{"compound": "TaNbO5", "space_group": "Pmn21, #31", "system": "-1.5% biaxial strain in the (010) plane", "method": "PBEsol", "volume [Å³ per atom]": 14}
{"compound": "PtPd2NiGe4", "space_group": "Pm", "system": "+0.5% biaxial strain in the (001) plane", "method": "PET-OMat-S (machine-learned potential)", "volume [Å³ per atom]": 16}
{"compound": "natrite (Na2CO3)", "measured": "volume = 11.56 Å³/atom (295 K, diffraction)", "method": "PBE", "volume [Å³ per atom]": 12}
{"compound": "HfTi2Si3", "space_group": "Cmmm, #65", "system": "at 8 GPa", "method": "PBEsol", "volume [Å³ per atom]": 14}
{"compound": "cristobalite-like GeSe2", "space_group": "I-42d", "system": "-1.6% uniaxial strain along [100]", "method": "PBEsol", "volume [Å³ per atom]": 27}
{"compound": "Al3GaP4", "space_group": "P-43m, #215", "method": "PBE", "volume [Å³ per atom]": 21}
{"compound": "CsKBr2", "space_group": "P-3m1, #164", "system": "+1.5% biaxial strain in the (0001) plane", "method": "PET-OMat-S (machine-learned potential)", "volume [Å³ per atom]": 45}
{"compound": "CaCuO2", "space_group": "P4/mmm, #123", "method": "PET-OMat-S (machine-learned potential)", "volume [Å³ per atom]": 12}
{"compound": "γ-Nb4N3", "space_group": "I4/mmm, #139", "method": "PET-MAD-S 1.6 (machine-learned potential)", "volume [Å³ per atom]": 12}
{"compound": "NbTiCN", "space_group": "R3m, #160", "method": "revPBE", "volume [Å³ per atom]": 11}
{"compound": "TaMo", "space_group": "Cmmm, #65", "method": "PBEsol", "volume [Å³ per atom]": 16}
{"compound": "Nb5C2N3", "space_group": "R-3m, #166", "system": "at 4 GPa", "method": "SevenNet-l3i5 (machine-learned potential)", "volume [Å³ per atom]": 11}
{"compound": "Cd2ZnS2Se", "space_group": "P3m1, #156", "system": "+1.2% uniaxial strain along [11-20]", "method": "Stillinger-Weber (force field)", "volume [Å³ per atom]": 24}
{"compound": "rhombohedral KNbO3", "system": "at 4 GPa", "measured": "KNbO3 (P4mm) at ambient pressure: volume = 12.98 Å³/atom (diffraction)", "method": "SevenNet-0 (machine-learned potential)", "volume [Å³ per atom]": 13}
{"compound": "BNbC2", "space_group": "P63mc", "method": "PBEsol", "volume [Å³ per atom]": 10}
{"compound": "Nb", "measured": "volume = 18.07 Å³/atom (diffraction)", "method": "PBE", "volume [Å³ per atom]": 18}
{"compound": "zinc-blende ZnS", "space_group": "F-43m, #216", "measured": "volume = 19.09 Å³/atom (diffraction)", "method": "PBEsol", "volume [Å³ per atom]": 19}
{"compound": "GaN", "system": "+0.75% biaxial strain in the (0001) plane", "measured": "unstrained GaN (P63mc): volume = 11.52 Å³/atom (diffraction)", "method": "r2SCAN+D3(BJ)-ATM", "volume [Å³ per atom]": 11}
{"compound": "Pb3P2As4I4", "space_group": "P3m1, #156", "method": "AM05", "volume [Å³ per atom]": 39}
{"compound": "Ge3Sb4", "space_group": "P31c", "method": "LDA", "volume [Å³ per atom]": 30}
{"compound": "SiGeO4", "space_group": "P-421m, #113", "method": "AM05", "volume [Å³ per atom]": 9}
{"compound": "Ga3AlP3As", "space_group": "R3m", "system": "-3% biaxial strain in the (11-20) plane", "method": "PET-OMat-S+D3(BJ) (machine-learned potential)", "volume [Å³ per atom]": 20}
{"compound": "AgGaSSe", "space_group": "I212121", "method": "PBEsol", "volume [Å³ per atom]": 23}
{"compound": "HfTiO4", "space_group": "P21212, #18", "method": "PET-OMat-S (machine-learned potential)", "volume [Å³ per atom]": 11}
{"compound": "Pb2NbTiO6", "space_group": "Pmm2, #25", "method": "MACE-MPA-0 (machine-learned potential)", "volume [Å³ per atom]": 14}
{"compound": "w-BAs", "measured": "BAs (F-43m): volume = 13.63 Å³/atom (diffraction)", "method": "PBE", "volume [Å³ per atom]": 14}
{"compound": "moschelite (HgI)", "space_group": "I4/mmm, #139", "measured": "volume = 34.92 Å³/atom (150 K, diffraction)", "method": "LDA", "remark": "doubtful: it relaxed to a cell whose proportions differ from the given one's by over 8%", "volume [Å³ per atom]": 31}
{"compound": "KCuVN2", "space_group": "P-4m2, #115", "system": "-0.5% biaxial strain in the (001) plane", "method": "SevenNet-0 (machine-learned potential)", "volume [Å³ per atom]": 15}
{"compound": "Al5B2P7", "space_group": "Imm2, #44", "system": "+1.5% biaxial strain in the (001) plane", "method": "GFN1-xTB (tight binding)", "volume [Å³ per atom]": 19}
{"compound": "D019 Ti3Sn", "space_group": "P63/mmc", "method": "PBEsol", "volume [Å³ per atom]": 17}
{"compound": "GaAlAs2", "space_group": "P3m1, #156", "method": "GFN1-xTB (tight binding)", "volume [Å³ per atom]": 23}
{"compound": "Co3Cu", "space_group": "Pmmm, #47", "method": "PBEsol", "volume [Å³ per atom]": 11}